formula; symmetry; system; functional; remark; result; lab value
RbCa4AsO3; P-6m2; [0001] axis strained uniaxially by +0.8%; PBE; -; mean lateral strain ε_lat -0.075 %; -
InAlPAs; Pmm2; -; PBE0@PBE; -; calculated lowest direct bandgap 2.442 eV; -
CaInNH2; P-6m2; -; PBE; doubtful: it includes the strain energy of another functional's geometry; E_form 0.02 eV per atom; -
GeBi4Te7; P-3m1; -1% biaxial strain in the (0001) plane; HSE06@PBE; -; calculated lowest direct bandgap 0.719 eV; unstrained GeBi4Te7 (P-3m1): band gap 0.21 eV (electrical resistivity)
ordered Ge2.5Si0.5N4; Pm; [010] axis strained uniaxially by -0.5%; PBEsol; -; electron band mass 0.29 mₑ; -
matlockite-type BaFCl; P4/nmm; -; PBE; -; "density 4.426 g/cm^3; mean NN distance 2.864 Å; unit-cell parameter a 4.431 Å; lattice parameter c 7.328 Å; ⟨d⟩ from the Ba site to its 4 NNs 2.674 Å"; density 4.51 g/cm³ (tetragonal, 291 K), a = 4.394 Å
TiO2; P6422; -1% (0001) biaxial strain; PBEsol; -; "unit-cell parameter a 5.651 Å; lattice parameter c 6.353 Å; density 2.264 g/cm^3; mean NN distance 1.805 Å; minimum first-shell distance around O 1.805 Å; maximum first-shell bond length around oxygen 1.805 Å"; unstrained TiO2 (rutile, P42/mnm): density 4.24 g/cm³
ordered Ta0.5Nb0.5B; Amm2; [100] axis strained uniaxially by +2%; PBE; -; "DOS within ~0.2 eV of E_F 0.224 states/eV per atom; E_strained − E_unstrained 6.228 meV atom⁻¹; tension-positive uniaxial stress 8.860 GPa"; -
marcasite-type FeSe2; Pnnm; -1% (010) biaxial strain; PBE; -; "maximum first-shell bond length around selenium 2.575 Å; strain perpendicular to the (010) plane 0.307 %"; -
NiCu2Li; P4/mmm; -; LDA; -; bulk elastic modulus 142 GPa; -
ordered Mg0.5Cd0.5Se; P3m1; -; PBE; -; mean atomic volume 28.4 Å^3/atom; -
MnCoS; F-43m; 6 GPa; WC; -; magnetic moment per atom 1.33 Bohr magnetons per atom; -